{"compound": "La3NOSeS", "space_group": "Cm", "method": "r²SCAN", "average electron effective mass [mₑ]": 0.94}
{"compound": "alpha-elemental boron", "system": "-2.4% biaxial strain in the (0001) plane", "experimental value": "unstrained B (β-B, R-3m): static permittivity = 13 (at 0.5 MHz)", "method": "r2SCAN+D4", "static dielectric constant": 9.2}
{"compound": "Na3TeF", "space_group": "Pm-3m", "method": "DSH", "calculated band gap [eV]": 4.05}
{"compound": "zirconium monosulfide", "space_group": "P4/nmm", "experimental value": "volume = 19.88 Å³/atom (diffraction)", "method": "GFN1-xTB (tight binding)", "cell volume per atom [Å^3/atom]": 20.1}
{"compound": "lithium gallium disulfide", "space_group": "I-42d", "system": "on the lattice of LiInS2", "experimental value": "unstrained LiGaS2 (Pna21): band gap = 4.15 eV", "method": "r2SCAN+rVV10", "calculated band gap [eV]": 3.01}
{"compound": "WSi2C3", "space_group": "P6_3mc", "method": "r2SCAN+SOC", "E_form [eV atom⁻¹]": 0.06}
{"compound": "NbN", "space_group": "I41md", "system": "-1.2% biaxial strain in the (001) plane", "method": "r²SCAN", "elastic strain energy [meV per atom]": 8.411, "average in-plane stress (tensile positive) [GPa]": -10.23}
{"compound": "PdPt3", "space_group": "I4/mmm", "method": "HSE", "DOS within ~0.2 eV of EF [states/eV per atom]": 1.254, "mean Fermi speed [10⁵ m/s]": 3.766}
{"compound": "Sn2In7", "space_group": "P-31m", "system": "+1.6% biaxial strain in the (11-20) plane, other dimensions held", "method": "HSE", "remark": "without LO-TO splitting", "highest phonon wavenumber at q = 0 (without LO–TO splitting) [1/cm]": 93}
{"compound": "gamma′-tetracobalt nitride", "system": "+3% biaxial strain in the (111) plane", "method": "r²SCAN", "net magnetization [μ_B/atom]": 1.36}
{"compound": "Al2ZnAgLa", "space_group": "Imm2", "method": "HSE", "remark": "doubtful: it includes the strain energy of another functional's geometry", "E_form [eV atom⁻¹]": -0.42}
{"compound": "SnZn2S4", "space_group": "I-42m", "method": "PET-OMat-S (machine-learned potential)", "B0 [GPa]": 35}